With DFT (r2SCAN), we obtain for ScPdGa5 (space group P4/mmm) a lattice constant a of 4.266 Å and a lattice constant c of 6.607 Å.

Calculations on substitutional tin on the selenium site (site 1 of 2) in GaSe (space group P$\bar{6}$m2) (1 in 16) with r²SCAN+D3(BJ) yield a lattice constant a of 3.745 Å, a lattice constant c of 16.43 Å, a mean distance from the doped site to its 3 nearest neighbours of 2.781 Å and a change in volume per atom of 1.660 %.

With DFT-PBEsol, we obtain for Ga$_{19}$ZnMn$_{4}$ (space group Cm) a lattice constant a of 8.872 Å, a lattice constant b of 8.902 Å and a lattice constant c of 9.610 Å.

Calculations on substitutional lithium on the copper site in Al$_{3}$Cu$_{2}$ (space group P$\bar{3}$m1) (1 in 12) with DFT (r2SCAN) yield a lattice constant a of 4.108 Å, a lattice constant c of 4.999 Å, a mean distance from the doped site to its 11 nearest neighbours of 2.607 Å and a change in volume per atom of 0.543 %.

Calculations on substitutional gadolinium on the calcium site in cubic CaSiO$_{3}$ perovskite (1 in 8) with DFT-PBEsol yield a lattice constant a of 3.594 Å, a mean distance from the doped site to its 12 nearest neighbours of 2.537 Å and a change in volume per atom of 1.991 %.

Calculations on MgAg2Cu (space group Fmmm) with DFT (r2SCAN) yield a lattice constant a of 5.724 Å, a lattice constant b of 5.753 Å, a lattice constant c of 7.760 Å, a density of 7.891 g/cm³, a mean distance to the nearest neighbour of 2.807 Å and a mean distance from Ag to its 12 nearest neighbours of 2.828 Å.

Calculations on Mg3Ni8Sn (space group Cm) with DFT (r2SCAN) yield a lattice constant a of 8.289 Å, a lattice constant b of 4.786 Å and a lattice constant c of 8.313 Å.

Calculations on Pb$_{5}$S$_{2}$Se$_{3}$ (space group C2/m) with DFT (r2SCAN) yield a lattice constant a of 7.466 Å, a lattice constant b of 4.310 Å and a lattice constant c of 17.77 Å.

Calculations on substitutional silver on the iridium site in CuIr$_{4}$ (space group I4/m) (6.25% Ag) with DFT (r2SCAN) yield a lattice constant a of 6.024 Å, a lattice constant c of 3.823 Å, a mean distance from the doped site to its 12 nearest neighbours of 2.728 Å and a change in volume per atom of 0.855 %.

Calculations on substitutional gallium on the indium site in delafossite InAgO$_{2}$ (space group R$\bar{3}$m) (1 in 7) with DFT (r2SCAN) yield a lattice constant a of 3.240 Å, a lattice constant c of 18.90 Å, a mean distance from the doped site to its 6 nearest neighbours of 2.020 Å and a change in volume per atom of -2.918 %.

With DFT (r2SCAN), we obtain for substitutional cadmium on the bismuth site in BiSn$_{3}$Cu$_{4}$ (space group Pmm2) (1 in 4) a lattice constant a of 4.182 Å, a lattice constant b of 5.041 Å, a lattice constant c of 7.238 Å, a mean distance from the doped site to its 6 nearest neighbours of 2.738 Å and a change in volume per atom of -1.396 %.

Calculations on BaSi2-type SrGe$_{2}$ with DFT-PBEsol yield a lattice constant a of 8.697 Å, a lattice constant b of 6.447 Å and a lattice constant c of 11.04 Å. Experimentally, it has a = 8.74, c = 11.24 Å (on the paper's own axes).

Calculations on substitutional rhenium on the cobalt site in Heusler Co$_{2}$MnSi (1 in 16) with DFT-PBEsol yield a lattice constant a of 5.588 Å, a mean distance from the doped site to its 8 nearest neighbours of 2.479 Å and a change in volume per atom of 1.515 %.

Calculations on substitutional rhodium on the indium site in InSb (1 in 16) with DFT-PBEsol yield a lattice constant a of 6.472 Å, a mean distance from the doped site to its 4 nearest neighbours of 2.531 Å and a change in volume per atom of -2.416 %.

Calculations on substitutional antimony on the magnesium site in Mg$_{6}$SiO$_{8}$ (space group Fm$\bar{3}$m) (1 in 12) with DFT (r2SCAN) yield a lattice constant a of 8.516 Å, a mean distance from the doped site to its 6 nearest neighbours of 2.296 Å and a change in volume per atom of 7.625 %.

With DFT (r2SCAN), we obtain for Hf substituting for Co in Co (space group Fm-3m) (12.5% Hf) a lattice constant a of 3.634 Å, a mean distance from the doped site to its 12 nearest neighbours of 2.569 Å and a change in volume per atom of 10.56 %.

Calculations on ZnCu$_{6}$Pd (space group P$\bar{6}$m2) with DFT (r2SCAN) yield a lattice constant a of 5.162 Å and a lattice constant c of 4.221 Å.

With DFT (r2SCAN), we obtain for Sn$_{3}$Ge$_{11}$ (space group R3m) a lattice constant a of 4.157 Å and a lattice constant c of 71.33 Å.

Calculations on substitutional platinum on the tantalum site (site 3 of 3) in 4Ha-TaSe$_{2}$ (25% Pt) with r²SCAN+D3(BJ) yield a lattice constant a of 3.482 Å, a lattice constant c of 24.63 Å, a mean distance from the doped site to its 6 nearest neighbours of 2.523 Å and a change in volume per atom of -2.213 %.

Calculations on substitutional silicon on the carbon site in ZrHf$_{4}$C$_{4}$ (space group I4/m) (1 in 16) with DFT (r2SCAN) yield a lattice constant a of 7.460 Å, a lattice constant c of 4.661 Å, a mean distance from the doped site to its 6 nearest neighbours of 2.485 Å and a change in volume per atom of 2.651 %.

With DFT (r2SCAN), we obtain for substitutional calcium on the iridium site in D019 Ir$_{3}$Mo (1 in 18) a lattice constant a of 5.540 Å, a lattice constant c of 4.427 Å, a mean distance from the doped site to its 12 nearest neighbours of 2.810 Å and a change in volume per atom of 2.189 %.

With DFT (r2SCAN), we obtain for Fe substituting for Ru in Ru2GeSi (space group Fm-3m) (1 in 16) a lattice constant a of 5.907 Å, a mean distance from the doped site to its 8 nearest neighbours of 2.517 Å and a change in volume per atom of -0.777 %.

Calculations on Co$_{2}$Fe$_{8}$Si (space group C2/m) with DFT (r2SCAN) yield a lattice constant a of 14.35 Å, a lattice constant b of 2.879 Å, a lattice constant c of 6.322 Å, a density of 7.806 g/cm³, a mean distance to the nearest neighbour of 2.441 Å and a β of the conventional cell of 105.1 °.

Calculations on substitutional tin on the zinc site in Zn$_{2}$Au$_{3}$Sr (space group P6/mmm) (1 in 12) with DFT (r2SCAN) yield a lattice constant a of 5.865 Å, a lattice constant c of 4.117 Å, a mean distance from the doped site to its 6 nearest neighbours of 2.790 Å and a change in volume per atom of 1.579 %.

With DFT (r2SCAN), we obtain for Sn$_{2}$Zn$_{2}$Ag$_{4}$S$_{2}$Te$_{5}$I (space group P1) (close pair) a lattice constant a of 8.770 Å, a lattice constant b of 11.59 Å, a lattice constant c of 11.45 Å and a shortest distance between the two I atoms of 3.857 Å.

With DFT (r2SCAN), we obtain for substitutional bromine on the oxygen site (site 3 of 4) in Ta$_{2}$Zn$_{3}$O$_{8}$ (space group C2/c) (1 in 16) a lattice constant a of 8.945 Å, a lattice constant b of 8.480 Å, a lattice constant c of 9.856 Å, a mean distance from the doped site to its 3 nearest neighbours of 2.585 Å and a change in volume per atom of 6.466 %.

Calculations on Ga$_{3}$Mn$_{2}$ (space group P4/m) with DFT (r2SCAN) yield a lattice constant a of 6.100 Å and a lattice constant c of 3.829 Å.

With DFT-PBEsol, we obtain for substitutional antimony on the tin site in Sn$_{4}$Ir$_{4}$Ca$_{3}$ (space group I$\bar{4}$2m) (1 in 12) a lattice constant a of 7.970 Å, a lattice constant c of 7.964 Å, a mean distance from the doped site to its 4 nearest neighbours of 2.585 Å and a change in volume per atom of -0.068 %.

With DFT-PBEsol, we obtain for substitutional rhodium on the tantalum site in wolframite-type TaGaO$_{4}$ (1 in 4) a lattice constant a of 4.555 Å, a lattice constant b of 5.564 Å, a lattice constant c of 4.974 Å, a mean distance from the doped site to its 6 nearest neighbours of 1.966 Å and a change in volume per atom of -0.964 %.

With hybrid DFT (HSE06), we obtain for LaPbSbO6 (space group P312) a lattice constant a of 5.448 Å, a lattice constant c of 5.178 Å, a density of 7.035 g/cm³, a mean distance to the nearest neighbour of 2.061 Å and a shortest distance between two atoms of 1.990 Å.

Calculations on substitutional titanium on the copper site in stannite CdCu$_{2}$SiTe$_{4}$ (space group I$\bar{4}$2m) (1 in 8) with DFT (r2SCAN) yield a lattice constant a of 6.203 Å, a lattice constant c of 11.94 Å, a mean distance from the doped site to its 4 nearest neighbours of 2.745 Å and a change in volume per atom of 2.524 %.

Calculations on Ni substituting for Pd (9-fold site) in CaPd4Ga6 (space group P-6m2) (1 in 12) with DFT (r2SCAN) yield a lattice constant a of 7.308 Å, a lattice constant c of 3.986 Å, a mean distance from the doped site to its 9 nearest neighbours of 2.500 Å and a change in volume per atom of -1.397 %.